formula & space group & system & expt. & functional & remark & result \\
\hline
BaCaZn2Ge2 & P-3m1 & - & - & AM05 & - & formation energy from the elements -0.51 eV/atom \\
Ga4AlAs5 & No. 82 & - & - & r2SCAN meta-GGA & - & volume per atom 22.8 Å³/atom \\
pyrochlore Sc2Si2O7 & Fd-3m & -3% biaxial strain in the (111) plane, other dimensions held & - & GGA-PBEsol & - & calculated lowest direct bandgap 4.048 eV \\
TmBi2Se4Br & No. 123 & - & - & r2SCAN meta-GGA & - & net magnetization 0.21 μ_B/atom \\
Li2BeSiTe4 & No. 82 & - & - & PET-OMat-S (machine-learned potential) & - & volume per atom 27.9 Å³/atom \\
Hf4RhAg & No. 123 & - & - & GGA-PBEsol & - & elastic stiffness c33 176.7 GPa; elastic stiffness c44 79.57 GPa; direction-averaged Drude plasma frequency 3.743 eV; free-carrier plasma energy in the ab plane 4.176 eV; unscreened plasma frequency along c 2.676 eV; directionally averaged resistivity–mean free path product 15.98 10⁻¹⁶ Ω m² \\
CaAgSeI & No. 166 & - & - & LDA+SOC & doubtful: it includes the strain energy of another functional's geometry & formation energy from the elements -1.25 eV/atom \\
NbCoNiAl & No. 216 & at 3 GPa & - & r2SCAN meta-GGA & - & lattice parameter a 5.931 Å; D_calc 7.560 g cm⁻³; ⟨d_NN⟩ 2.568 Å; shortest center-to-vertex distance in the Al coordination polyhedron 2.568 Å; distance from Al to its farthest first-shell neighbor 2.568 Å; volumetric strain -1.546 % \\
YLu2F3Br6 & No. 12 & - & - & rVV10 & - & volume per atom 27.7 Å³/atom \\
AuZn2AlTe4 & No. 121 & - & - & PET-OMat-S (machine-learned potential) & - & volume per atom 30.2 Å³/atom \\
MgAl2Se4 & No. 121 & - & - & r2SCAN+D3(BJ) & - & static dielectric constant κ 7.4 \\
TiZrSnC & No. 186 & - & - & MACE-MPA-0 (machine-learned potential) & - & G_H 77.83 GPa; Young's modulus (Voigt–Reuss–Hill average) 197.1 GPa; elastic stiffness c11 262.7 GPa; elastic stiffness c12 106.8 GPa; elastic stiffness c13 76.02 GPa; elastic stiffness c33 227.6 GPa \\
MgCdSi2P4 & No. 82 & - & - & GGA-PBEsol & - & bulk elastic modulus 80 GPa \\
CsBr3 (cesium tribromide) & No. 2 & - & CsBr3 (Pnma): formation enthalpy -432.6 kJ/mol (298.15 K, National Bureau of Standards evaluation of measurements) & optB86b-vdW & doubtful: it includes the strain energy of another functional's geometry & formation energy from the elements -1.23 eV/atom \\
PdNi8 & I4/mmm & - & - & r2SCAN meta-GGA & - & lattice parameter a 7.517 Å; c lattice constant 3.528 Å; D_calc 9.595 g cm⁻³; ⟨d_NN⟩ 2.437 Å \\
MgSc2Ag & No. 225 & - & - & r2SCAN+SOC & - & calculated bandgap 0.00 eV \\
SrZnCdF6 & No. 149 & - & - & r2SCAN meta-GGA & doubtful & m_h* (harmonic average over directions) 4.571 m_0 \\
RuNi4Al5 & No. 123 & - & - & r2SCAN+rVV10 & - & volume per atom 12.0 Å³/atom \\
Al4Sb3As & No. 166 & at 3 GPa & - & AM05 & - & volume per atom 20.9 Å³/atom \\
CaAg2Ga3 & No. 191 & - & - & PET-OMAD-S (machine-learned potential) & - & volume per atom 18.7 Å³/atom \\
Ge5SSe3Te & No. 160 & biaxial ε_∥ = -1%, (0001) plane & - & GGA-PBEsol & doubtful: it relaxed to a cell whose proportions differ from the given one's by over 8% & calculated bandgap 0.12 eV \\
HgCdSe2 & Cm & - & - & r2SCAN meta-GGA & - & calculated bandgap 0.15 eV \\
Ba3As6N8O6 & No. 147 & - & - & SevenNet-0 (machine-learned potential) & - & formation energy from the elements -0.83 eV/atom \\
ScInS2 & P63/mmc & - & - & HSE03 & - & volume per atom 22.6 Å³/atom \\